DFT results

Th6IrIn2 (I4/m)
functional: DFT-PBE
average volume per atom: 29 Å3/atom

FMnO (P21/c)
functional: r2SCAN+rVV10
average volume per atom: 11 Å3/atom

tetravanadium heptoxide (P-1)
functional: r2SCAN+U
average volume per atom: 10 Å3/atom
measured: volume 10.04 Å³/atom (diffraction)

Br2Cl4Sn3 (Amm2)
functional: optB86b-vdW
average volume per atom: 28 Å3/atom

antiperovskite Cr3NPt
functional: DFT-PBE
average volume per atom: 12 Å3/atom

AcBiO6Ra2 (I4/m)
functional: r2SCANh
average volume per atom: 18 Å3/atom

KTO (R-3)
functional: DFT-r2SCAN
average volume per atom: 15 Å3/atom
measured: KTaO3 (Pm-3m): volume 12.69 Å³/atom (298 K, diffraction)

KVSe2 (Immm)
functional: r2SCAN+rVV10
average volume per atom: 29 Å3/atom

GdH2IrSn (P63/mmc)
functional: DFT-r2SCAN
average volume per atom: 15 Å3/atom

lithium beryllium phosphate (Pna21)
functional: DFT-r2SCAN
average volume per atom: 10 Å3/atom

Al2LiSc (F-43m)
functional: DFT-PBE
average volume per atom: 17 Å3/atom

Ba3In2O6 (I4/mmm)
functional: DFT-r2SCAN
average volume per atom: 17 Å3/atom
measured: volume 17.29 Å³/atom (diffraction)

rubidium perrhenate (I-42m)
functional: DFT-r2SCAN
average volume per atom: 21 Å3/atom

Cl6MoSc (P2/m)
functional: r2SCAN+rVV10
average volume per atom: 24 Å3/atom

RhSSn (P21/c)
functional: DFT-PBE
average volume per atom: 19 Å3/atom

CuLaRaSe3 (Cmcm)
functional: DFT-r2SCAN
average volume per atom: 29 Å3/atom